DFT results

At the PET-MAD-S 1.6 (machine-learned potential) level, a neutral vacancy on the Pt sublattice in ZnPt6Sb in Fm-3m (32-atom cell, μ_i = μ_i(pure element)) shows a formation enthalpy of 0.79 eV.
At the HSE06 level, InZrN2 in P4/nmm shows a theoretical band-gap energy of 0.00 eV.
According to HISS, a (110) film of Al3AgY4 (thickness: approx. 10 Å) has a theoretical band-gap energy of 0.00 eV.
At the r²SCAN level, CaHSBr (11-20) in P63mc (8.7 Å thick film) shows a specific surface energy of 0.34 J/m2.
At the OFR2 level, Cu2La2O5 (100) in C2/m (12.2 Å thick film) (remark: doubtful) shows a WF of 4.26 eV.
According to r²SCAN, a substitutional Mn impurity at the Al site (next to 1 C and 3 N) in Al6C3N2 in R-3m (on 1 of 24 sublattice sites) has a total spin moment m_s of the cell of 4 μ_B and a highest spin moment of any atom of 3.742 μ_B.
At the LDA level, WAs (110) in I41md (7.1 Å thick film) shows a near-Fermi-level density of states (DOS, window half-width ≈ 0.2 eV) of 0.580 states/eV per atom.
According to PBEsol+DMFT, AgNi3C in Pm-3m has a max. long-lived d moment (PM state) of 0.136 μ_B, a largest equal-time local magnetic moment of any d shell of 1.046 μ_B and a QP mass enhancement of 1.457.
At the LDA level, the (110) surface of Heusler NbCo2Al in Fm-3m (8.3 Å film) (remark: doubtful: it includes the strain energy of another functional's geometry) shows a specific surface energy of 2.28 J/m2.
At the PBEsol level, a substitutional Ni impurity at the Rh site (site 2 of 2) in AlRh6V in P4/mmm (on 1 of 24 sublattice sites) shows a near-Fermi-level density of states (DOS, window half-width ≈ 0.4 eV) of 0.835 states/eV per atom.
At the WC level, Al2InP3 (010) in Cc (11.9 Å thick film) shows a VBM depth below vacuum of 5.39 eV.
According to MS1, neutral antisite Mo on the W sublattice (site 2 of 3) in ordered W0.75Mo0.25S1.25Te0.75 in P3m1 (36-atom cell, μ_i = μ_i(pure element)) (remark: doubtful: it includes the strain energy of another functional's geometry) has a formation enthalpy of -0.32 eV.
According to r²SCAN, Ga substituting for Si in BaCa2MgSi2O8 in P-3 (1 in 6) has a total spin moment m_s of the cell of 1 μ_B and a highest spin moment of any atom of 0.367 μ_B.
At the HSE06 level, Sr substituting for Ca in cubic CaSiO3 perovskite in Pm-3m (7.14% Sr) shows a theoretical widest band gap in the vicinity of the Fermi level of 5.818 eV and a theoretical E_gap (HOMO-LUMO) of 5.818 eV.
According to r²SCAN, a substitutional Sn impurity at the Ge site in Ag2BaGeSe4 in I222 (on 1 of 4 sublattice sites) has a lattice parameter a of 7.067 Å, a lattice parameter b of 7.445 Å, a lattice parameter c of 8.369 Å, an avg. dopant–NN distance (4 neighbors) of 2.530 Å and a relative change in volume per atom of 1.483 %.
At the HSE06 level, a neutral vacancy on the Cd sublattice (site 3 of 5) in ZnCd5S2Se4 in Cm (36-atom supercell) (remark: doubtful: the run may have ended in a false, metastable or unconverged electronic or spin state) shows a theoretical widest band gap in the vicinity of the Fermi level of 1.834 eV and a theoretical E_gap (HOMO-LUMO) of 0.000 eV.
In the lab, In0.75Ga0.25P (P63mc) shows a band gap of 1.6 eV (nanostructure, 10 K, photoluminescence assigned to band-to-band emission). According to PBEsol, a neutral Ga vacancy in In3GaP4 in Pmm2 (32-atom cell) (remark: doubtful: the moment doesn't fit the electron count, so bands are partly filled on this k-mesh) has a theoretical widest band gap in the vicinity of the Fermi level of 0.685 eV and a theoretical E_gap (HOMO-LUMO) of 0.000 eV.
According to rev-vdW-DF2, SnNi5Se2 in Fmmm has a near-Fermi-level density of states (DOS, window half-width ≈ 0.4 eV) of 0.622 states/eV per atom.
At the PBEsol level, Pd2Ta (100) in Immm (5.7 Å thick film) shows a WF of 4.51 eV.
According to r²SCAN, N substituting for S (site 4 of 4) in ZrMoS4 in P-3m1 (1 in 32) has a near-Fermi-level density of states (DOS, window half-width ≈ 0.4 eV) of 0.204 states/eV per atom.
At the TASK level, a sheet of ZrS2I2 in C2/m (4 layers thick) shows a theoretical band-gap energy of 2.07 eV.
At the r²SCAN level, cubic boron arsenide (110) in F-43m (6.8 Å thick film) shows a mean nearest-neighbour distance of 2.024 Å, a separation of the film's two opposite outermost atomic planes of 5.428 Å and a minimum nearest-neighbour distance of 2.000 Å.
According to LDA, Sn7Y3 in Cmmm (remark: doubtful: it includes the strain energy of another functional's geometry) has a formation energy of -0.59 eV/atom.
According to HSE12s, a (10-11) film of MoTa6 (approx. thickness: 8 Å, orientation: {653} (parent cubic basis), substitution: Nb for outermost Ta) has a WF of 3.87 eV.